Simulation summary

Task: estimate the PET-MAD-S 1.6 (machine-learned potential) result for HfZrW2C4 [C2/m, #12].
Answer: lowest optical-branch frequency at the BZ center (negative for an imaginary mode) 89.34 cm⁻¹

Task: estimate the TM result for CsKMnCl4Br2 [I-4m2, #119] (remark: doubtful).
Answer: orientationally averaged effective hole mass (harmonic average) 1.317 m_e

Q: What does LDA give for Zn3CdHg2S6 [P1, #1]?
A: The electron band mass is 0.08 m_e.

Task: estimate the HISS result for Ga3BAs4 [P1, #1].
Answer: calculated largest gap near EF 1.465 eV and calculated ε(lowest unoccupied) − ε(highest occupied) 1.465 eV

Q: What does r2SCAN+D3(BJ) give for a v(Se)^× center in Ag3VSe4 [P-43m, #215] (32-atom cell, from the pure elements)?
A: The defect formation energy is 1.62 eV.

Q: What does AM05 give for Pb substituting for In in MgInF5 [C2/c] (1 in 4)?
A: The net spin magnetic moment per cell is 1 μB and the maximum local spin moment is 0.329 μB.

Q: What does PBEsol+D3(BJ) give for a 2D form of SnSSe [P2/m, #10] (2 layers)?
A: The E_vac − E_VBM is 6.16 eV.

Q: What does AM05 give for P substituting for S (next to 2 Ca and 4 Ge) in Ca3GeS4 [Pmm2] (1 in 16) (remark: doubtful: it includes the strain energy of another functional's geometry)?
A: The substitution energy E_sub is 1.84 eV.

Task: estimate the WC result for the (001) surface of NiTi [P21/m] (13.9 Å film) (remark: doubtful: it includes the strain energy of another functional's geometry).
Answer: E_surf 1.92 J/m2

Q: What does N12 give for the (110) surface plane of Sc2NbZn [P4/mmm, #123] (6.5 Å film)?
A: The work function φ is 3.31 eV.

Task: estimate the PBEsol result for the (001) surface plane of orthorhombic YFO [Pnma, #62] (10.3 Å film).
Answer: total magnetic moment per atom 0.60 μ_B/atom

Task: estimate the LDA result for the (100) surface plane of Ta2Ni3 [P4/nmm, #129] (9.4 Å film) (remark: doubtful: it includes the strain energy of another functional's geometry).
Answer: E_surf 3.27 J/m2

Task: estimate the PBEsol result for the (11-20) surface plane of Sr2PdGa3 [P-6m2, #187] (4.3 Å film).
Answer: work function φ 3.25 eV

Task: estimate the DD-RSH-CAM result for Li4SiGeS6 [Cm].
Answer: median of the energy distribution of optical transitions 8.501 eV

Task: estimate the HSE06 result for the (010) surface of K2BC3N3 [Fdd2] (6.6 Å film).
Answer: calculated direct gap Eg,dir 3.171 eV

Task: estimate the HSE06 result for the (110) surface plane of PdNi2Al3 [P4/mmm, #123] (4.1 Å film) (remark: doubtful: it includes the strain energy of another functional's geometry).
Answer: E_surf 1.64 J/m2

Q: What does PBE0 give for a La(Y) center (site 2 of 2) in yttrium indate [P6_3cm, #185] (1 in 6)?
A: The calculated largest gap near EF is 4.341 eV and the calculated ε(lowest unoccupied) − ε(highest occupied) is 4.341 eV.
In experiments on undoped YInO3 (P63cm), the band gap is 3.8 eV (powder, diffuse reflectance edge).

Task: estimate the EAM (force field) result for the (110) surface plane of Pt3Ag5 [P4/mmm, #123] (4.0 Å film).
Answer: E_surf 1.49 J/m2

Q: What does PBEsol give for CaLu2O4 [Cmcm, #63]?
A: The electron band mass is 0.71 m_e.

Q: What does PBEsol give for an Al(Ga)^× center (site 2 of 3) in YGa6AlN8 [P-42m, #111] (32-atom cell, from the pure elements)?
A: The defect formation energy is -1.67 eV.

Q: What does MACE-MPA-0 (machine-learned potential) give for SrMgZnAuGa2 [C2/m, #12]?
A: The formation energy from the elements is -0.46 eV/atom.

Q: What does r2SCAN+SOC give for a Zr(Hf) center in SrHfIr2Al [I-4m2, #119] (1 in 5)?
A: The density of electronic states g(E) within roughly 0.4 eV on either side of the Fermi level is 0.501 states/eV per atom.

Task: estimate the SevenNet-l3i5 (machine-learned potential) result for Ba2Zn [I4/mcm, #140] (remark: without LO-TO splitting).
Answer: maximum zone-center phonon frequency (no LO-TO splitting) 104 cm⁻¹

Q: What does LDA give for a Sb(P)^× center in Ti4C2SbP [P-6m2, #187] (32-atom cell)?
A: The density of electronic states g(E) within roughly 0.4 eV on either side of the Fermi level is 0.521 states/eV per atom.

Task: estimate the HSE06 result for the (110) surface plane of Au4Al3 [I4/mmm, #139] (12.2 Å film) (remark: doubtful).
Answer: density of electronic states g(E) within roughly 0.2 eV on either side of the Fermi level 0.273 states/eV per atom

Task: estimate the HSE06 result for a S(Pd)^× center in PdSnS [P2_13, #198] (24-atom cell).
Answer: calculated largest gap near EF 0.478 eV and calculated ε(lowest unoccupied) − ε(highest occupied) 0.478 eV

Q: What does vdW-DF-cx give for a Hf(Y) center in a sheet of yttrium triiodide (1 in 8)?
A: The E_vac − E_VBM is 3.92 eV.

Task: estimate the LDA result for rock-salt zinc monoxide [Fm-3m, #225].
Answer: calculated largest gap near EF 0.907 eV and calculated ε(lowest unoccupied) − ε(highest occupied) 0.907 eV
Experimentally, ZnO (wurtzite, P63mc) has a band gap of 3.4 eV (300 K).

Q: What does BEEF-vdW give for the (010) surface of Na2HgF4 [C2/m] (8.5 Å film) (remark: doubtful: it includes the strain energy of another functional's geometry)?
A: The E_surf is 0.46 J/m2.

Task: estimate the LDA result for a Te(As) center in Cu3AsS4 [I-42m, #121] (1 in 5).
Answer: density of electronic states g(E) within roughly 0.4 eV on either side of the Fermi level 0.335 states/eV per atom

Q: What does r2SCAN give for a Bi(Y) center in yttrium hexaboride [Pm-3m, #221] (1 in 8)?
A: The unit-cell edge length a is 4.103 angstrom, the mean dopant–neighbour distance over the 24 closest atoms is 3.027 angstrom and the change in cell volume per atom is 1.054 %.

Q: What does v2-sregTM give for the (10-11) surface of Ru2Pt3 [R-3m] (9.4 Å film)?
A: The calculated bandgap energy is 0.00 eV.